Computed values

| formula | space group | case | method | remark | calculated E_gap [eV] | experiment |
|---|---|---|---|---|---|---|
| Pt2Si | Fm-3m | - | HSE06 | - | 0.0 | - |
| Ba4GaTaO8 | Cmmm, No. 65 | - | MS0 | - | 3.8 | - |
| ScRh | P4/mmm, No. 123 | - | vdW-DF3-opt2 | - | 0.0 | ScRh (CsCl type, Pm-3m): band gap 0 eV (a metal, no gap) |
| Zr2N2Te | Immm, No. 71 | +1% biaxial strain in the (001) plane | AM05 | - | 0.2 | - |
| L12 Pt3Sn | Pm-3m | +5.4% shear strain between [110] and [001] | HSE06 | - | 0.0 | - |
| VCd3 | Pm-3m, No. 221 | -1% uniaxial strain along [110] | PBEsol+SOC | not the ground state | 0.0 | - |
| SmIr3B | Pm-3m, No. 221 | +1.5% biaxial strain in the (001) plane | TM | - | 0.0 | - |
| ordered Cd0.75Hg0.25S | Amm2, No. 38 | -1.5% biaxial strain in the (010) plane | HSE06 | - | 1.8 | - |
| NaLaHf2O6 | P4/mmm, No. 123 | - | r²SCAN | - | 4.2 | - |
| ZrPdSi3 | P2/m | - | r2SCAN+rVV10 | - | 0.0 | - |
| Au2Ag2Sn3 | Amm2 | on the lattice of Ni2Ag2Sn3 | GGA-PBEsol | - | 0.0 | - |
| HfN | P63/mmc, No. 194 | - | HISS | - | 0.0 | HfN (Fm-3m): band gap 0 eV (a metal, no gap) |
| InTeF | P-1, No. 2 | - | DD-RSH-CAM | - | 1.8 | - |
| full-Heusler FeCo2Ge | - | -1% biaxial strain in the (001) plane | GGA-PBEsol | - | 0.0 | - |
| Ge2H6O2Se | Cmcm | - | HSE06+D3 | - | 3.8 | - |
| Sr4N2FBr | R-3m, No. 166 | - | HSE06 | - | 2.7 | - |
| NbRuCoPt | Pmmm, No. 47 | +3% biaxial strain in the (001) plane | BEEF-vdW | - | 0.0 | - |
| CaPdRuGe2 | I-4m2 | - | GGA-PBEsol | - | 0.0 | - |
| Ni7Ge | P-6m2 | +2.4% biaxial strain in the (0001) plane | HISS | doubtful: the cell isn't fully relaxed | 0.0 | - |
| Zr2TaTe6 | C2/m, No. 12 | +3% shear strain between [100] and [010] | r2SCAN+D3(BJ) | - | 0.0 | - |
| Cu2ZnSnS4 | I-42m, No. 121 | +0.75% uniaxial strain along [110] | HSE03 | - | 1.1 | - |
| Pd4Cu3Ga | Pmmm | - | rMS-RPBEl | - | 0.0 | - |
| CoPd2NiSi4 | Pm, No. 6 | - | HSE06 | - | 0.0 | - |
| La4Pb2O | I4/mmm, No. 139 | -3.6% uniaxial strain along [100], other dimensions held | MGGAC | - | 0.0 | - |
| alpha-NO2 | - | - | r2SCAN+D3(BJ) | - | 3.1 | - |
| K2ZrBr5Cl | I4mm, No. 107 | - | HSE06 | - | 3.9 | - |
| MnP-type IrSi | - | +1.5% biaxial strain in the (001) plane, other dimensions held | GGA-PBEsol | - | 0.0 | - |
| Ga2Al3AsSb4 | Cm | -2% uniaxial strain along [010] | HLE17 | - | 0.6 | - |
| Cs2RbKCd4P4 | C2/m, No. 12 | -1% biaxial strain in the (010) plane | HSE06 | - | 1.0 | - |
| 1T-WSe2 | P-3m1, No. 164 | - | HSE06+D3(BJ) | - | 0.0 | WSe2 (layer-type, P63/mmc): band gap 1.2 eV |
| rock-salt MgTe | - | +0.5% uniaxial strain along [001] | HSE06 | - | 1.0 | unstrained MgTe (F-43m): band gap 3.6 eV |
| Li2SnF6 | P321, No. 150 | - | LDA | - | 5.2 | - |